Calculated properties

At the AM05 level, Ru4VZr3 (space group Im-3m, no. 229) shows a magnetic moment of 0.08 μB per atom.
According to HSE06+D3(BJ), vanadyl molybdate (space group P4/n, no. 85) has a largest spin moment on one atom of 0.750 μB. In experiments on it, the ordered moment is 0.41 μB (for V, 2 K, neutron powder diffraction).
According to DFT-PBEsol, KPO3 (space group R3m) has a volume of 17.1 Å³ per atom. In experiments on KPO3 (Pnma), the volume is 17.11 Å³/atom (diffraction).
According to DFT-HSE06, Ta3W4Mo (space group Pmm2) (remark: doubtful: it includes the strain energy of another functional's geometry) has a formation energy of 0.09 eV per atom.
According to DFT-PBEsol, AlIn2P2As (space group Cm, no. 8) has an electron effective mass of 0.07 electron masses.
According to DFT-PBEsol, Sn2YLa (space group P4/mmm, no. 123) (with the lattice vectors of LaYAl2) has a resistivity times mean free path, ρλ (in the basal plane) of 8.837 10⁻¹⁶ Ω m² and a resistivity times mean free path, ρλ (along c) of 10.19 10⁻¹⁶ Ω m².
According to DD-r2SCANH, Y2SSe2 (space group Immm, no. 71) ((100) biaxial strain, ε = -3%) has a theoretical smallest direct gap of 2.706 eV.
At the OFR2 level, Sc2PtAg (space group P4/mmm) shows a volume of 18.4 Å³ per atom.